{"formula": "Al₂BP₂As", "sg": "P3m1", "case": "Si dopant on an Al site (site 4 of 4), 1 out of 16", "xc": "DFT (PBEsol)", "energy of substitution [eV]": 0.92}
{"formula": "YScCu₂O₂Se₂", "sg": "P4mm", "case": "neutral Se monovacancy (site 1 of 2), supercell size: 32 atoms, reference: pure elements", "xc": "DFT (PBEsol)", "E_f [eV]": 2.12}
{"formula": "Nb₃CrAl₂C₂", "sg": "P3m1", "case": "neutral C monovacancy (next to 6 Nb), supercell size: 32 atoms, reference: pure elements", "xc": "MS1", "remark": "doubtful: it includes the strain energy of another functional's geometry", "E_f [eV]": 2.08}
{"formula": "Mg₃La₃Au₂In", "sg": "P6̄2m", "case": "(101̄0) surface, 6.5 Å slab", "xc": "r2SCAN meta-GGA", "average nearest-neighbor distance [Å]": 2.915, "film thickness (nucleus to nucleus) [Å]": 5.382, "minimum atomic pair distance r_min [Å]": 2.804}
{"formula": "SnPt2Se6", "sg": "P-31m", "case": "sheet, 1 layer", "xc": "optB88-vdW", "effective mass of electrons [m_0]": 0.71}
{"formula": "CrGaAl₂", "sg": "I4/mmm", "case": "W dopant on a Cr site, 1 out of 8", "xc": "MACE-MPA-0 (machine-learned potential)", "energy of substitution [eV]": 0.07}
{"formula": "Mn5Fe", "case": "(010) film, about 11 Å thick, with V for the outermost Mn", "xc": "DFT-LDA", "remark": "doubtful", "net spin moment [Bohr magnetons per atom]": 0.00}
{"formula": "rocksalt zinc monoxide", "sg": "Fm3̄m", "case": "Sc dopant on a Zn site, 1 out of 27", "experimental value": "undoped ZnO (P63mc): band gap = 3.24 eV (powder, diffuse reflectance)", "xc": "r2SCAN+rVV10", "computed widest band gap in the vicinity of the Fermi level [eV]": 1.605, "computed E_gap (HOMO-LUMO) [eV]": 0.000}
{"formula": "Sr₃Mn₂FeO₉", "sg": "P3m1", "case": "neutral Mn antisite on the Sr site (site 3 of 3), supercell size: 45 atoms, reference: pure elements", "xc": "r2SCAN+rVV10", "remark": "doubtful: it includes the strain energy of another functional's geometry", "E_f [eV]": 4.19}
{"formula": "MoRu₅Al₄", "sg": "P4/mmm", "case": "Cd dopant on an Al site (8-fold site), 1 out of 16", "xc": "r2SCAN meta-GGA", "DOS within ~0.4 eV of EF [states/eV per atom]": 0.697}
{"formula": "ScZr₂Au₆", "sg": "C2/m", "xc": "HSE06 hybrid DFT", "computed bandgap [eV]": 0.00}
{"formula": "rutile magnesium difluoride", "sg": "P4₂/mnm", "case": "(110) surface, 16.4 Å slab", "xc": "r2SCAN meta-GGA", "ionisation energy [eV]": 9.29}